DFT results

## NiGa2Se4 (space group I-42m)
PET-OMat-S (machine-learned potential) results
bulk modulus B_0: 31 GPa

## SrTiO3 (space group R3m)
rigid-ion Morse (force field) results
remark: doubtful: the cell is unstable against strain in DFT
VRH shear modulus G: 96.54 GPa
E_VRH: 243.3 GPa
C11: 255.2 GPa
C12: 125.9 GPa
C44: 126.4 GPa
VRH Poisson's ratio: 0.260
experiment: SrTiO3 (Pm-3m): Young's modulus = 267 GPa, Poisson's ratio = 0.23; SrTiO3 (perovskite, Pm-3m): shear modulus = 116.78 GPa (298 K, Hill average of single-crystal elastic constants, ultrasonic pulse)

## Ni2SeTe, sheet, +2.4% uniaxial strain along a shortest lattice vector, other dimensions held
DFT-PBEsol results
mean nearest-neighbour distance: 2.336 Å
thickness t measured between outermost atomic centres: 3.380 Å
shortest bond length from Se to its first coordination sphere: 2.279 Å
largest Se–ligand distance in the first coordination shell: 2.346 Å

## VMn2Sn (space group Fm-3m)
DFT-PBE results
remark: doubtful
mean atomic volume: 13.7 Å3/atom

## Ag2CuO3 (space group C2/c), uniaxial strain ∥ [100]: +3%
DFT-PBEsol results
lattice parameter along the a axis: 11.86 Å
length of lattice vector b: 4.454 Å
cell parameter along the c axis: 6.620 Å
ρ_calc: 6.980 g/cm³
mean nearest-neighbour distance: 1.979 Å
shortest bond length from Cu to its first coordination sphere: 1.906 Å

## Ba2FeMoO6 (space group I4/mmm)
HSEsol results
computed band gap E_g: 0.00 eV

## AlB2-type YSi2
PET-MAD-S 1.6 (machine-learned potential) results
mean atomic volume: 19.2 Å3/atom
experiment: volume = 17.53 Å³/atom (diffraction)

## ZrSnHf2Si2O12 (space group C2), -1% uniaxial strain along [010]
DFT (LDA) results
largest Sn–ligand distance in the first coordination shell: 1.917 Å
average strain perpendicular to the loading direction: 0.461 %

## LuGdIn2 (space group Fm-3m)
LDA (VWN) results
mean Fermi speed: 3.816 10⁵ m/s
largest on-site spin moment: 6.952 μB

## Bi2OSe2, two-dimensional crystal, lattice fixed to that of Bi2OS2
DFT-PBE results
computed minimum direct band gap: 1.352 eV

## CoRhS2Br2, sheet
DFT-PBE results
remark: doubtful
WF: 5.66 eV

## MgIn2SnO6 (space group P-6m2)
MACE-MPA-0 (machine-learned potential) results
formation energy: -1.81 eV per atom

## MgAl2ZrO6 (space group P4/mmm)
DFT-PBE results
electron effective mass m*: 0.67 m0

## L21 MnCo2Si, under 7.5 GPa pressure
MACE-MPA-0 (machine-learned potential) results
mean atomic volume: 10.6 Å3/atom
experiment: MnCo2Si (Fm-3m) at ambient pressure: volume = 11.09 Å³/atom (diffraction)

## anatase-type ZrO2, (001) plane strained biaxially by +1%
DFT-PBEsol results
strain perpendicular to the (001) plane: -1.267 %

## PdCoB2 (space group Pmn21), lattice fixed to that of FeCoB2
DFT-PBE results
DOS near E_F (about ±0.2 eV): 0.554 states/eV per atom

## PbSe, two-dimensional crystal
DFT-HSE06 results
E_vac − E_CBM: 2.95 eV

## Y2TaNbO8 (space group C2)
DFT-PBE results
computed minimum direct band gap: 3.942 eV

## BaMn3O4 (space group R-3c)
PBE+U results
total magnetic moment per atom: 0.00 μB per atom

## LaLuSe3 (space group C2/m)
DFT-PBEsol results
formation energy: -1.78 eV per atom

## Ge2Sn (space group P3m1)
revPBE results
mean atomic volume: 28.6 Å3/atom

## NbAs (space group I41md)
DFT-r2SCAN results
C44: 90.13 GPa
VRH Poisson's ratio: 0.267
longitudinal wave velocity of the polycrystalline aggregate: 6.131 km/s
isotropic aggregate V_S: 3.459 km/s
Debye temperature derived from elastic moduli: 440.5 K
experiment: Debye temperature = 450 K (Weyl semimetal phase, single crystal, calorimetric, thermal relaxation calorimetry)

## Al2S3 (space group R-3c), (0001) plane strained biaxially by +1%
HSE06@PBE results
computed band gap E_g: 3.40 eV
experiment: unstrained Al2S3 (P61): band gap = 4.1 eV

## ScGe2SbTe5 (space group P3m1)
SCAN results
remark: doubtful: it includes the strain energy of another functional's geometry
formation energy: -0.41 eV per atom

## Pt2Ge (space group P63/mmc), lattice fixed to that of Co2Ge
DFT-PBE results
DOS near E_F (about ±0.2 eV): 0.442 states/eV per atom

## zinc blende CuBr, relaxed from I-4m2
PBE+D3(BJ) results
ρ_calc: 5.283 g/cm³
mean nearest-neighbour distance: 2.447 Å
lattice parameter along the a axis: 5.650 Å
minimum distance from Cu to any other atom: 2.447 Å
experiment: density = 5.1 g/cm³, a = 5.69 Å (γ, cubic)

## TaNbO5 (space group Pm)
GW (G0W0 from PBE) results
computed minimum direct band gap: 3.649 eV

## 4H-SiC, +1.2% [11-20]/[1-100] shear strain
DFT-PBEsol results
remark: without LO-TO splitting
top zone-centre optical mode: 906 1/cm
experiment: unstrained SiC (3C (zinc blende), F-43m): highest zone-centre phonon = 797.5 cm⁻¹ (292 K, FTIR reflectance)

## MgCd3Hg3Te7 (space group R3m), (0001) plane strained biaxially by +1%
DFT-PBEsol results
lattice parameter along the a axis: 4.647 Å
cell parameter along the c axis: 77.84 Å
ρ_calc: 6.353 g/cm³
mean nearest-neighbour distance: 2.819 Å
shortest bond length from Hg to its first coordination sphere: 2.827 Å
largest Hg–ligand distance in the first coordination shell: 2.837 Å

## ScGaN2 (space group P3m1)
DFT-PBEsol results
formation energy: -1.11 eV per atom

## AlAsO4 (space group I-4), +0.8% biaxial strain in the (001) plane
DFT-PBE results
remark: doubtful
hole conductivity effective mass (directional harmonic mean): 6.345 m0

## InBSb2 (space group P3m1)
DFT-PBEsol results
DOS near E_F (about ±0.2 eV): 0.245 states/eV per atom
mean Fermi speed: 5.111 10⁵ m/s